First-principles data

Task: estimate the AM05 result for Th3P4-type La<sub>3</sub>Te<sub>4</sub>.
Answer: length of lattice vector a 9.537 Å
In experiments on it, a = 9.626 Å (cubic Th3P4 type, 300 K, powder XRD Rietveld).

Q: What does PBE+D3 give for NaBaP<sub>3</sub>O<sub>9</sub> in No. 19?
A: The volume is 14.1 Å³ per atom.
In the lab, it shows a volume of 14.02 Å³/atom (diffraction).

Task: estimate the r²SCAN+rVV10 result for fluorite-type SrCl<sub>2</sub> in No. 225 (remark: of the electrons alone, at long wavelengths).
Answer: index of refraction 1.68 and optical birefringence 0.000
Experiment gives it a refractive index of 1.65 (at 589 nm).

Task: estimate the PBE0 result for KAg<sub>2</sub>SbS<sub>4</sub> in No. 121.
Answer: length of lattice vector a 6.814 Å and c-axis length 8.989 Å
In experiments on it, a = 6.886, c = 8.438 Å (crystal structure determination).

Q: What does revPBE give for titanite-type CaSi<sub>2</sub>O<sub>5</sub>?
A: The computed energy band gap is 4.70 eV.

Task: estimate the PBEsol result for EuBiW2O9 in Pnma (remark: in its own antiferromagnetic order).
Answer: net spin moment 0.00 μB/atom

Task: estimate the AM05 result for orthorhombic WTe<sub>2</sub> (remark: it relaxed far from the starting structure).
Answer: heat of formation -0.11 eV per atom
When it is measured, the formation enthalpy is -38 kJ/mol, or -0.131 eV/atom (single crystal, 298.15 K, fluorine combustion calorimetry).

Task: estimate the PBE result for layered perovskite Sr<sub>2</sub>Nb<sub>2</sub>O<sub>7</sub> in No. 36.
Answer: clamped-ion dielectric permittivity ε(∞) 4.65

Q: What does B3LYP give for RbFeMo2O8 in P-3m1 (remark: in its own antiferromagnetic order)?
A: The net spin moment is 0.00 μB/atom.

Task: estimate the r²SCAN+D4 result for UB<sub>2</sub> in No. 191.
Answer: length of lattice vector a 3.075 Å and c-axis length 4.038 Å
As measured, it has a = 3.131, c = 3.986 Å (hexagonal, B-poor).

Task: estimate the BEEF-vdW result for TbPO4 in I41/amd (remark: 4f levels left out).
Answer: computed minimum vertical gap between the valence and conduction bands 6.03 eV

Q: What does MS2 give for LaCuOTe in No. 129?
A: The heat of formation is -1.95 eV per atom.

Q: What does HSE06 give for Sn<sub>2</sub>P<sub>2</sub>Se<sub>6</sub> in No. 14?
A: The computed minimum vertical gap between the valence and conduction bands is 2.12 eV.
Experiment gives it a band gap of 1.73 eV (single crystal).

Task: estimate the HSE06 result for B2 TiRu in No. 221.
Answer: length of lattice vector a 3.055 Å
Experiment gives it a = 3.067 Å (B2).

Q: What does r2SCAN give for Bi2Ge3O9 in P63/m?
A: The K<sub>0</sub> is 48 GPa.

Q: What does HSE06, corrected for spin-orbit coupling give for TlTaS<sub>3</sub> in No. 62?
A: The computed minimum vertical gap between the valence and conduction bands is 1.24 eV.
Experimentally, it has an optical gap of 0.78 eV (at an unstated temperature).